First-principles data

## GaN, (110) film, about 8 Å thick, with Al for the outermost Ga
PBEsol+SOC results
density of states within about 0.2 eV of the Fermi level: 0.056 states/eV per atom

## rhombohedral YSr2SbO6 (R-3), (11-20) slab, thickness t = 11.7 Å
vdW-DF2 results
calculated band gap: 2.49 eV

## SnSSe (P63mc)
RS-DDH results
calculated widest gap near the Fermi level: 1.516 eV
calculated gap between filled and empty levels: 1.516 eV
expt.: SnSSe (alloy, P-3m1): band gap 1.59 eV (nanostructure, diffuse reflectance)

## hexagonal MnMoP2 (manganese molybdenum phosphide) (P63/mmc), (11-20) slab, thickness t = 4.8 Å
HSE06 results
remark: doubtful: it includes the strain energy of another functional's geometry
surface energy: 1.89 J/m²

## tetragonal Zr3TiN4 (zirconium titanium nitride) (I4/mmm)
HSE06 results
density of states within about 0.2 eV of the Fermi level: 0.315 states/eV per atom

## orthorhombic intermetallic PtAuGa2 (Pmc21), (110) slab, thickness t = 9.3 Å
r2SCAN results
work function: 4.29 eV

## hexagonal intermetallic WCo (P63/mmc), Al_Co, substitution level 1/18
PBEsol results
density of states within about 0.4 eV of the Fermi level: 0.919 states/eV per atom

## Ag5Cu2Al7 (P-6m2), Si substituting for Al (site 1 of 4), 14.3% Si
HSE06 results
remark: doubtful: the cells may differ in a second way, such as a distortion that only some of them made, so their differences needn't come from the stated change
density of states within about 0.4 eV of the Fermi level: 0.224 states/eV per atom